{"formula": "Ru2AuAl3", "sg": "P4/mmm", "xc": "DFT-PBEsol", "K0 [GPa]": 191}
{"formula": "monoclinic Hf1 S2 Se2 Sn1", "sg": "Cm, No. 8", "xc": "HSE06+D3(BJ)", "K0 [GPa]": 41}
{"formula": "BaSrLa2Se6", "sg": "Cm", "xc": "DFT-PBEsol", "K0 [GPa]": 31}
{"formula": "MgY2Cu", "sg": "P4/mmm", "xc": "MACE-MPA-0 (machine-learned potential)", "K0 [GPa]": 50}
{"formula": "hexagonal Ag1 Cu1 Fe2 O4", "sg": "P-6m2, No. 187", "xc": "DFT-PBEsol", "K0 [GPa]": 170}
{"formula": "rhombohedral Nb4 Ta1", "sg": "R-3m, No. 166", "xc": "DFT-HSE06", "K0 [GPa]": 185}
{"formula": "tetragonal Au2 In1 Mg3", "sg": "P4/mmm, No. 123", "xc": "DFT-PBEsol", "K0 [GPa]": 69}
{"formula": "c-BP", "xc": "AFQMC", "K0 [GPa]": 170, "experiment": "bulk modulus 172 GPa"}
{"formula": "trigonal Br1 Cd1 Li1 S1", "sg": "P3m1, No. 156", "xc": "DFT (LDA)", "K0 [GPa]": 41}
{"formula": "Ru2TiAl3", "sg": "Amm2", "xc": "PET-OMat-S (machine-learned potential)", "K0 [GPa]": 154}
{"formula": "monoclinic Ga1 I2 In1 Se2", "sg": "Cm, No. 8", "xc": "rVV10", "K0 [GPa]": 18}
{"formula": "CdZn6S7", "sg": "R3m", "xc": "DFT-PBEsol", "K0 [GPa]": 75}